{"formula": "zinc-blende BP", "sg": "F-43m", "case": "-3% biaxial strain in the (111) plane", "lab value": "unstrained BP (sphalerite, F-43m): density = 2.9 g/cm³ (low-temperature form); unstrained BP (zinc blende, F-43m): a = 4.538 Å (single crystal, 100 K, single-crystal XRD)", "xc": "DFT-PBEsol", "length of lattice vector a [Å]": 4.442, "mass per unit volume [g/cm3]": 3.171, "mean nearest-neighbor separation [Å]": 1.914, "shortest bond length from B to its first coordination sphere [Å]": 1.914, "longest B bond length in the first coordination shell [Å]": 1.951, "lattice strain Δd/d0 of the (111) planes [%]": 0.674}
{"formula": "InBNP", "sg": "P3m1", "case": "at 5 GPa", "xc": "DFT-PBE", "length of lattice vector a [Å]": 3.328, "c [Å]": 5.673, "mass per unit volume [g/cm3]": 5.206, "mean nearest-neighbor separation [Å]": 1.812, "mean bond length between the In site and its 3 nearest neighbours [Å]": 2.138}
{"formula": "Ru3AuAlB7", "sg": "Pm, no. 6", "case": "(001)-plane biaxial strain: +2%, cell clamped out of plane", "xc": "DFT-PBEsol", "density of states within about 0.4 eV of the Fermi energy [states/eV per atom]": 0.297, "avg. in-plane stress (+ = tension) [GPa]": 10.52}
{"formula": "NaLiS2", "sg": "P-6m2, no. 187", "xc": "DFT-PBEsol", "average volume per atom [Å^3/atom]": 19.0}
{"formula": "hexagonal GaS", "case": "uniaxial ε_[1-100] = +1.5%, ε⊥ = 0", "xc": "PET-OMAD-S+D3(BJ) (machine-learned potential)", "E_strain [meV atom⁻¹]": 1.732, "stress along the uniaxial loading direction (positive for tension) [GPa]": 1.760}
{"formula": "NbWMo2S8", "sg": "P3m1, no. 156", "xc": "PBE+D3(BJ)", "length of lattice vector a [Å]": 3.187, "c [Å]": 24.03, "mass per unit volume [g/cm3]": 5.697, "mean nearest-neighbor separation [Å]": 2.417}
{"formula": "wurtzite BeTe", "case": "+1.5% biaxial strain parallel to (0001)", "lab value": "unstrained BeTe (zinc blende, F-43m): smallest direct gap = 4.1 eV (300 K, optical reflection)", "xc": "HSEsol", "theoretical direct band gap [eV]": 3.252}
{"formula": "Ta2VN3", "sg": "P-6", "case": "-2.25% biaxial strain in the (0001) plane, other dimensions held", "xc": "DFT-PBEsol", "E_strain [meV atom⁻¹]": 26.13, "avg. in-plane stress (+ = tension) [GPa]": -18.56}
{"formula": "Mg2SSe", "sg": "P3m1", "case": "at 10 GPa", "xc": "PET-OMat-S (machine-learned potential)", "average volume per atom [Å^3/atom]": 19.0}
{"formula": "TaNbMoSi6", "sg": "P222_1, no. 17", "case": "ordered, space group P2221, 0% unlike pairs", "xc": "DFT-PBEsol", "mass per unit volume [g/cm3]": 7.088, "mean nearest-neighbor separation [Å]": 2.554, "length of lattice vector a [Å]": 6.541, "length of lattice vector b [Å]": 8.156, "c [Å]": 4.729}
{"formula": "TaSn4S10", "sg": "P-3m1, no. 164", "case": "uniaxial strain ε = +0.8% along [1-100]", "xc": "rVV10", "average volume per atom [Å^3/atom]": 23.0}
{"formula": "KNaBi2Hf4O12", "sg": "Pmm2, no. 25", "case": "+0.5% biaxial strain parallel to (100)", "xc": "DFT-PBEsol", "hole effective mass (harmonic mean over directions) [m0]": 1.775, "E_strain [meV atom⁻¹]": 0.465, "avg. in-plane stress (+ = tension) [GPa]": 1.288}
{"formula": "NaZn4As3", "sg": "P4/mmm, no. 123", "xc": "DFT-PBEsol", "remark": "doubtful: the cell is unstable against strain in DFT", "C11 [GPa]": 99.47, "C12 [GPa]": 13.68, "C13 [GPa]": 19.57, "C33 [GPa]": 57.69, "C44 [GPa]": -9.33}
{"formula": "TmNi10Ge2", "sg": "P4/nmm", "xc": "DFT-PBE", "average volume per atom [Å^3/atom]": 12.3}
{"formula": "Mn3PtCu2Sb3", "sg": "P3m1, no. 156", "xc": "DFT (LDA)", "remark": "doubtful: it includes the strain energy of another functional's geometry", "formation energy from the elements [eV per atom]": 0.23}
{"formula": "otavite (CdCO3)", "xc": "DFT-PBE", "frequency of the lowest Γ-point optical mode (negative values denote imaginary frequencies) [cm-1]": 94.87}